Computed values

r2SCAN run on I1 La1 O4 P2 in P4/mmm, no. 123 finished: density = 5.137 g/cm³, mean distance to the nearest neighbour = 2.217 Å, lattice constant a = 3.640 Å, lattice constant c = 9.560 Å, mean distance from the P site to its 4 nearest neighbours = 1.959 Å
HSE06 run on Ta3 V1 W2 in P4/mmm, no. 123 finished: density of states within about 0.2 eV of the Fermi level = 0.861 states/eV per atom
vdW-DF-cx run on Al5N3O3 in Pmm2 finished: theoretical band gap = 3.28 eV
MS1 run on A-La2O3, +3% uniaxial strain along [11-20] finished: volume = 16.5 Å³ per atom; vs lab value: unstrained La2O3 (Ia-3): volume = 18.62 Å³/atom (diffraction)
r2SCAN run on C1 Ge3 Si4 in P-43m, no. 215 finished: density = 3.943 g/cm³, mean distance to the nearest neighbour = 2.152 Å, lattice constant a = 5.243 Å, mean distance from C to its 4 nearest neighbours = 2.025 Å, mean distance from Ge to its 4 nearest neighbours = 2.363 Å
r2SCAN run on Ag2 Au1 in C2/m, no. 12, -0.75% biaxial strain in the (001) plane finished: lattice constant a = 10.76 Å, lattice constant b = 2.855 Å, lattice constant c = 7.013 Å, density = 13.22 g/cm³, mean distance to the nearest neighbour = 2.855 Å, shortest distance from Ag to its first shell of neighbours = 2.855 Å
SevenNet-l3i5 (machine-learned potential) run on Ni1 Pd2 Ti6 W3 in Immm, no. 71 finished: transverse speed of sound in a polycrystal = 2.052 km/s, elastic Debye temperature = 277.5 K
SevenNet-l3i5 (machine-learned potential) run on As1 Fe4 Sb1 in Imma, no. 74 (remark: doubtful: it relaxed to a cell whose proportions differ from the given one's by over 8%) finished: volume = 14.6 Å³ per atom